At the r2SCAN level, the (310) surface of Zr8Bi (space group I4/mmm) shows a γ_surf of 1.54 J m-2.
At the r2SCAN level, perovskite VCdO₃ shows a ΔEf of -2.08 eV/atom.
According to r2SCAN, YSb3Te6 (space group R3m) has a shear modulus of 15 GPa and an E-modulus of 38 GPa.
According to r²SCAN+U, zircon-type praseodymium chromate(V) has an average volume per atom of 14.6 Å^3/atom. When PrCrO4 (I41/amd) is measured, the volume is 14.45 Å³/atom (diffraction).